According to DFT-r2SCAN, rock-salt TiN (space group Fm-3m) (+1.6% uniaxial strain along [111]) has a room-temperature resistivity of 17.7 uOhm cm. In experiments on unstrained TiN (face-centred cubic, Fm-3m), the resistivity is 25 μΩ cm (298 K).
According to DFT-PBEsol, C2 Ti1 V1 (space group P4/mmm) has a room-temperature resistivity of 27.7 uOhm cm.
According to DFT-PBEsol, Ag (+4.5% [001]/[110] shear strain) has a room-temperature resistivity of 1.6 uOhm cm. In the lab, unstrained Ag (Fm-3m) shows a resistivity of 1.587 μΩ cm (polycrystal, 293 K, handbook value).
At the DFT-PBEsol level, Ag1 Ir2 Ti1 (space group P4/mmm) shows a room-temperature resistivity of 27.6 uOhm cm.
According to DFT-PBEsol, AlB2-type ZrB₂ (-1% equibiaxial strain in (101̄0)) has a room-temperature resistivity of 4.5 uOhm cm. In experiments on unstrained ZrB2 (P6/mmm), the resistivity is 9.2 μΩ cm (298 K).
According to DFT-PBEsol, Ir1 Pt2 Rh1 (space group P3m1) has a room-temperature resistivity of 13.1 uOhm cm.
According to DFT-PBEsol, N1 Ta1 (space group P6₃/mmc) has a room-temperature resistivity of 20.4 uOhm cm. In experiments on N1 Ta1 (phase not stated), the resistivity is 128 μΩ cm (293 K).
At the DFT-PBEsol level, hexagonal close-packed Sn (remark: doubtful) shows a room-temperature resistivity of 14.6 uOhm cm. In experiments on Sn (I41/amd), the resistivity is 11.5 μΩ cm (polycrystal, 273 K, handbook value).
At the DFT-r2SCAN level, γ-MoC (space group P6̄m2) shows a room-temperature resistivity of 8.5 uOhm cm. In the lab, MoC (hexagonal) shows a resistivity of 50 μΩ cm.
According to DFT-r2SCAN, C1 Hf1 N1 Zr1 (space group P3m1) (fixed HfNbCN cell) has a room-temperature resistivity of 21.0 uOhm cm.
According to DFT-PBEsol, CuRu3 (space group P4/mmm) has a room-temperature resistivity of 17.9 uOhm cm.
At the DFT-PBEsol level, 211 MAX phase Nb₂AlC shows a room-temperature resistivity of 16.2 uOhm cm. As measured, it has a resistivity of 29 μΩ cm (300 K).